Computed values

| Formula | Symmetry | System | Method | Remark | Result | measured |
|---|---|---|---|---|---|---|
| Hf3SiO8 | P-4m2 | - | GGA-PBEsol | - | density ρ 9.233 g/cc; mean nearest-neighbor separation 1.973 Å; unit cell dimension a 3.452 Å; c-axis length 10.43 Å; avg. NN distance at the Si site (4 neighbors) 1.904 Å | - |
| marcasite iron disulfide | - | +1.6% uniaxial deformation along [001] | DFT-LDA | without LO-TO splitting | highest optical phonon frequency at Γ 491 1/cm | unstrained FeS2 (Pnnm): highest zone-centre phonon = 455 cm⁻¹ (Raman scattering) |
| pyrite-type osmium diselenide | - | biaxial ε_∥ = -3.6%, (001) plane | GGA-PBEsol | - | cell volume per atom 16.5 Å³ per atom | unstrained OsSe2 (Pa-3): volume = 17.52 Å³/atom (diffraction) |
| ZnIn4GeN6 | #8 | - | SevenNet-0 (machine-learned potential) | - | wavenumber of the lowest-lying optical phonon at the Brillouin zone centre (negative if imaginary) 89.24 1/cm | - |